First-principles data

SnZn4GeSi2N8 [P1] / DFT-PBEsol / calculated band gap 1.87 eV
Zr2As3P [Pm], neutral P-site vacancy (V_P) (7-fold site), vs. pure elements, 24 atoms/cell / DFT-PBE / defect formation energy 2.48 eV
WMoGe2Si2 [Amm2] / PET-OMat-S (machine-learned potential) / lowest optical phonon at the zone centre (negative if imaginary) 140.8 cm⁻¹
PbTaS2 [P63/mmc], neutral Pb-site vacancy (V_Pb), supercell size: 32 atoms / LAK (remark: doubtful) / density of states within about 0.4 eV of the Fermi level 0.357 states/eV per atom
monoclinic ZrO2, H replacing O (H_O) (3-fold site), substituted fraction x = 1/16 / DFT-PBE (remark: doubtful: it includes the strain energy of another functional's geometry) / substitution energy 5.33 eV
WSSe [P-3m1], two-dimensional structure, layer count 1 / HSE06@PBE / calculated band gap 2.28 eV; vs experiment: WSSe (P3m1): optical gap = 1.89 eV (film, 1 layer, 4 K, reflectance contrast and photoluminescence)
beta-GaSe, Zn replacing Ga (Zn_Ga), substituted fraction x = 1/16 / MACE-MPA-0+D3(BJ) (machine-learned potential) / substitution energy 0.55 eV
AlGaIn2P4 [P3m1] / DFT-PBEsol / lattice constant a 3.993 Å / lattice constant c 13.18 Å